DFT (PBE) gives Ba2 Nb1 O6 Tb1 [I4/m, tetragonal] a volume per atom of 15.5 A^3/atom. Experimentally, it has a volume of 15.19 Å³/atom (diffraction).
r2SCAN meta-GGA gives H3 Lu2 P1 [P-3m1, trigonal] a volume per atom of 12.1 A^3/atom.
r²SCAN+rVV10 gives Eu1 H3 O3 [P6_3/m, hexagonal] a volume per atom of 8.9 A^3/atom.
r2SCAN meta-GGA gives Eu1 Ge1 H1 Rh1 [P4/nmm, tetragonal] a volume per atom of 16.8 A^3/atom.
r²SCAN+rVV10 predicts that F1 O2 V1 [Cmcm, orthorhombic] has a volume per atom of 11.6 A^3/atom.
r²SCAN+rVV10 gives honeycomb Na2IrO3 a volume per atom of 11.1 A^3/atom.
r2SCAN meta-GGA gives Cd1 O4 Tl1 V1 [Cm, monoclinic] a volume per atom of 19.2 A^3/atom.
r2SCAN meta-GGA predicts that Be2 Eu1 P2 [P-3m1, trigonal] has a volume per atom of 16.6 A^3/atom.
r2SCAN meta-GGA gives Hf1 Ir1 Sn1 [F-43m, cubic] a volume per atom of 21.1 A^3/atom.
DFT (PBE) predicts that O5 Si2 Sr1 [C2/c, monoclinic] has a volume per atom of 11.0 A^3/atom.
DFT (PBE) gives B10 Ho3 W2 [C2/m, monoclinic] a volume per atom of 10.3 A^3/atom.
DFT (PBE) gives rock-salt LiBr a volume per atom of 20.9 A^3/atom. In experiments on it, the volume is 20.81 Å³/atom (diffraction).
DFT (PBE) predicts that Cu2 Ti1 W2 [P4/nmm, tetragonal] has a volume per atom of 14.6 A^3/atom.
r²SCAN+rVV10 predicts that P3 Rb1 Zn4 [P4/mmm, tetragonal] has a volume per atom of 20.2 A^3/atom. As measured, it has a volume of 20.74 Å³/atom (200 K, diffraction).
r2SCAN meta-GGA predicts that Sr3Sn5 [Cmcm] has a volume per atom of 31.8 A^3/atom. Experiment gives it a volume of 30.90 Å³/atom (diffraction).
r2SCAN meta-GGA gives Fe15 Th2 Ti2 [R-3m, rhombohedral] a volume per atom of 14.5 A^3/atom.
DFT (PBE) predicts that Cs1 Pr1 S2 [P6_3/mmc, hexagonal] has a volume per atom of 32.2 A^3/atom.
r2SCAN meta-GGA predicts that Co1 Hg2 O6 Ta1 [R-3, rhombohedral] has a volume per atom of 11.2 A^3/atom.
r2SCAN meta-GGA predicts that Ca1 N4 Np1 Sr2 [Fmm2, orthorhombic] has a volume per atom of 16.4 A^3/atom.
r2SCAN meta-GGA gives Cs1 Pb5 Rh3 [P6/mmm, hexagonal] a volume per atom of 29.8 A^3/atom.
r²SCAN+rVV10 gives Br1 Nb1 S1 [Imm2, orthorhombic] a volume per atom of 22.4 A^3/atom.
r²SCAN+rVV10 gives Rh2Se3 [Pbcn] (no spin) a volume per atom of 18.1 A^3/atom.
r2SCAN meta-GGA predicts that Fe1 Mn4 Ni5 [P4/m, tetragonal] has a volume per atom of 12.3 A^3/atom.
r²SCAN+rVV10 gives Cl1 I1 Sn1 [Pnma, orthorhombic] a volume per atom of 31.6 A^3/atom.
r2SCAN meta-GGA gives HP-clinoenstatite MgSiO3 a volume per atom of 10.1 A^3/atom. Measurements on MgSiO3 (Pbca) find a volume of 10.39 Å³/atom (diffraction).
r²SCAN+rVV10 gives Au1 Cs1 S1 [Cmcm, orthorhombic] a volume per atom of 32.2 A^3/atom.
r2SCAN meta-GGA predicts that Gd1 Mg1 Pb1 [I4/mmm, tetragonal] has a volume per atom of 26.9 A^3/atom.
r2SCAN meta-GGA predicts that Cl2 Zn1 [P4_2/nmc, tetragonal] has a volume per atom of 25.0 A^3/atom. Experimentally, Cl2 Zn1 (P21/c) has a volume of 25.10 Å³/atom (diffraction).
r2SCAN meta-GGA gives NaRaSF [P4/nmm] a volume per atom of 24.0 A^3/atom.
DFT (PBE) predicts that Cl2 Mg1 [Pnma, orthorhombic] has a volume per atom of 23.4 A^3/atom. Measurements on Cl2 Mg1 (P-3m1) find a volume of 22.68 Å³/atom (diffraction).
r2SCAN meta-GGA gives Na1 O4 V2 [P2_1/m, monoclinic] a volume per atom of 11.8 A^3/atom. Experimentally, Na1 O4 V2 (C2/c) has a volume of 11.58 Å³/atom (293 K, diffraction).
r²SCAN+rVV10 gives Lu2 O3 [Pnma, orthorhombic] a volume per atom of 11.8 A^3/atom. Experiment gives Lu2 O3 (I213) a volume of 13.94 Å³/atom (diffraction).